Fe3Mn in Pm-3m
functional: HSE06
remark: without LO-TO splitting
highest optical phonon frequency at Γ: 289 cm^-1

Cu3Au-type Ir3Ti
functional: SevenNet-0 (machine-learned potential)
lowest q = 0 optical phonon frequency ν_opt (minus sign if imaginary): 73.07 cm^-1

MgY2Ir2 in Immm, at 1.5 GPa
functional: rMS-RPBEl
cell volume per atom: 21 Å³/atom

PtMo3Nb4 in Pmmm
functional: r2SCAN
E_form: -0.3 eV atom⁻¹

SrBa2Sb2 in P-3m1, on the lattice of Ba2SrBi2
functional: r2SCAN
mean distance to the closest neighbouring atom: 3.526 Å
mean bond length between the Sb site and its 8 nearest neighbours: 3.643 Å

Cu6RhPt in P4/mmm
functional: MACE-MPA-0 (machine-learned potential)
bulk elastic modulus: 147 GPa

lithium thiogallate in I-42d, on the lattice of LiAlS2
functional: PBEsol
lowest q = 0 optical phonon frequency ν_opt (minus sign if imaginary): 111.1 cm^-1
average high-frequency dielectric constant: 5.048
directionally averaged long-wavelength refractive index: 2.247
signed birefringence (n_ε − n_ω): 0.066

Al6TeO12 in R-3
functional: HSEsol
cell volume per atom: 9 Å³/atom

Ir3SrB2 in P6/mmm
functional: PET-OMat-S (machine-learned potential)
remark: without LO-TO splitting
highest optical phonon frequency at Γ: 638 cm^-1

Au3Pt2 in R-3m, -1% biaxial strain in the (0001) plane
functional: r2SCAN
strain along the (0001) plane normal: 1.164 %

rocksalt strontium oxide in Fm-3m, +1% uniaxial strain along [110]
functional: LDA
cell volume per atom: 16 Å³/atom
experiment: unstrained SrO (Fm-3m): volume 14.99 Å³/atom (diffraction)

calcium silicon nitride in I-42d
functional: PET-MAD-S 1.6 (machine-learned potential)
cell volume per atom: 12 Å³/atom
experiment: CaSiN2 (Pbca): volume 12.11 Å³/atom (150 K, diffraction)

Cu2TlGaS4 in I-4
functional: PBEsol
calculated E_g: 0.0 eV

Al3GaIn2As6 in P31m
functional: WC
calculated E_g: 0.8 eV

GaAgPtPd in I4/mmm, +1% biaxial strain in the (001) plane
functional: r2SCAN
strain along the (001) plane normal: -1.374 %

CrVNb4C2N4 in Cm
functional: PBEsol
remark: without LO-TO splitting
highest optical phonon frequency at Γ: 695 cm^-1

YLa3O in Pm-3m, at 1.5 GPa
functional: AM05
lowest q = 0 optical phonon frequency ν_opt (minus sign if imaginary): 92.00 cm^-1

Zr2S in P-3m1
functional: LDA
lowest q = 0 optical phonon frequency ν_opt (minus sign if imaginary): 132.2 cm^-1

In2MgSr in Fm-3m
functional: B1WC
cell volume per atom: 26 Å³/atom

AuY2Mg in P4/mmm
functional: PBEsol
Debye temperature derived from elastic moduli: 233.9 K

TaYSbO in P4/nmm
functional: WC
cell volume per atom: 19 Å³/atom

RhMgF6 in R-3
functional: PBEsol
cell volume per atom: 13 Å³/atom

SnCuPtZr in F-43m
functional: HSE06
lowest q = 0 optical phonon frequency ν_opt (minus sign if imaginary): 96.42 cm^-1

Ga5N2As3 in R3m, on the lattice of Ga5N2P3
functional: PET-MAD-S 1.6 (machine-learned potential)
remark: without LO-TO splitting
highest optical phonon frequency at Γ: 681 cm^-1